HSE06+D3 run on HfZrTiSe6 [Cm], +2% strain along the [100] axis, no transverse cell relaxation finished: calculated electronic band gap = 0.8 eV
DFT (PBEsol) run on Cs2GeCl5Br [I4mm], +3% strain along the [001] axis, no transverse cell relaxation finished: hole effective mass (harmonic mean over directions) = 1.443 m_0, strain energy Es = 0.335 meV/atom, σ_uniaxial (tensile > 0) = 0.476 GPa
r2SCAN meta-GGA run on RbAlSe2O8 [P-3m1], at 16 GPa finished: volumetric change = -22.30 %
rVV10 run on C6H4ClNO [P2_1], +1% equibiaxial strain in (100) finished: V/N = 12 Å3/atom
HSE06 hybrid DFT run on MoAu5 [P2/m], +1.6% (001) biaxial strain, out-of-plane dimension fixed finished: magnetic moment = 0.0 μB/atom
EAM (force field) run on Co3Pt2 [P-3m1], -1.5% equibiaxial strain in (0001) finished: V/N = 13 Å3/atom
HSE06 hybrid DFT run on monoclinic barium bismuthate [C2/m] finished: V/N = 16 Å3/atom; vs measured: volume = 16.51 Å³/atom (diffraction)
WC run on MgLuCu2 [Fm-3m] finished: V/N = 17 Å3/atom